DFT-HSE06 run on TaAg (P4/nmm, No. 129) finished: computed band gap = 0.00 eV
DFT-HSE06 run on ordered Cs2SeTe0.5S1.5 (P1, No. 1), P1 order with 75% unlike pairs (remark: doubtful: a label or description may not fit the structure that was computed) finished: computed band gap = 1.84 eV
GW (G0W0@HSE06) run on InGa5BP7 (R3m), on the lattice of InGa5BAs7 finished: computed band gap = 0.88 eV
DFT-HSE06 run on CaIrO3-type MgGeO3, +2% biaxial strain in the (100) plane finished: computed band gap = 4.43 eV [experiment: unstrained MgGeO3 (Pbca): optical gap 5.68 eV (polycrystal, 295 K, diffuse reflectance)]
HSE12 run on Cu4Si (I4/m), -0.5% uniaxial strain along [110] finished: computed band gap = 0.00 eV
PBEsol+DMFT run on MgBeMn2Te4 (Cm, No. 8), +4.5% uniaxial strain along [010], other dimensions held finished: computed band gap = 1.66 eV
DFT-HSE06 run on LaLuP2 (R-3m, No. 166) finished: computed band gap = 0.00 eV
DFT-HSE06 run on RbSeO2F (P21/m), +0.8% biaxial strain in the (001) plane finished: computed band gap = 5.22 eV
HSE06+D3(BJ) run on AgC4N3 (Ima2), -0.8% biaxial strain in the (010) plane finished: computed band gap = 4.63 eV
rev-vdW-DF2 run on LaPt (P63/mmc, No. 194) finished: computed band gap = 0.00 eV [experiment: LaPt (Cmcm): band gap 0 eV (a metal, no gap)]
HSE06+D3(BJ) run on C18H14O2Se2 (P-1, No. 2), +0.75% biaxial strain in the (010) plane finished: computed band gap = 1.18 eV
DFT-HSE06 run on Ni9GeSb2 (P4/mmm, No. 123), -3% uniaxial strain along [001], other dimensions held finished: computed band gap = 0.00 eV
PBEsol+D3 run on Pb2CaNAs (P4/mmm, No. 123) finished: computed band gap = 0.00 eV
DD-RSH-CAM run on ordered Cd0.5Zn0.5Te (Aem2, No. 39) finished: computed band gap = 1.88 eV
HSEsol run on InBr (Cmcm, No. 63), -4.5% biaxial strain in the (010) plane, other dimensions held finished: computed band gap = 0.39 eV [experiment: InBr (Cmcm): band gap 2.13 eV (an indirect exciton gap, at 2 K, by wavelength-modulated absorption, on a single crystal)]
DFT-PBEsol run on Ru3Ir2NiAl2 (P4/mmm, No. 123) finished: computed band gap = 0.00 eV
BEEF-vdW run on Mo4Ag3 (Fmmm) finished: computed band gap = 0.00 eV
DFT-HSE06 run on Ir3Se2Te4 (C2/m, No. 12) finished: computed band gap = 0.00 eV
HSE12 run on TaMo15 (Pm-3m, No. 221), +1.5% biaxial strain in the (001) plane, other dimensions held finished: computed band gap = 0.00 eV
HISS run on Ag7Cu (Cmmm, No. 65) finished: computed band gap = 0.00 eV
DFT-r2SCAN run on TaTiMn4B2 (Amm2) (remark: doubtful) finished: computed band gap = 0.00 eV
DFT-r2SCAN run on La5AgS8 (I-4, No. 82), +1.6% biaxial strain in the (100) plane, other dimensions held finished: computed band gap = 1.89 eV
B3PW91 run on K2TeBrCl5 (I4mm), +1.2% uniaxial strain along [100] finished: computed band gap = 3.42 eV
GLLB-SC run on GeI3 (R-3), on the lattice of GeBr3 finished: computed band gap = 2.75 eV
r2SCAN-L run on CaPdSn2 (Cmcm, No. 63) finished: computed band gap = 0.00 eV
B1WC run on FrRbNaSb (P-3m1, No. 164) finished: computed band gap = 0.95 eV
BLYP run on Ti3Cu (Pm-3m) finished: computed band gap = 0.00 eV
GFN1-xTB (tight binding) run on MoSe2 (P-6m2, No. 187), at 1.5 GPa (remark: doubtful: it relaxed to a cell whose proportions differ from the given one's by over 8%) finished: computed band gap = 1.05 eV [experiment: MoSe2 (P-6m2): optical gap 1.57 eV (film, 1 layer, 300 K, micro-photoluminescence)]
SCAN run on RbAu2As (Cmcm, No. 63) finished: computed band gap = 0.81 eV
rVV10 run on GeF4 (C2/c, No. 15), +1% biaxial strain in the (010) plane finished: computed band gap = 5.06 eV
r2SCAN+rVV10 run on Ca2VInAl2S8 (P-42m) finished: computed band gap = 1.05 eV
MS0 run on Na2AgAuS2 (P-6m2) finished: computed band gap = 0.00 eV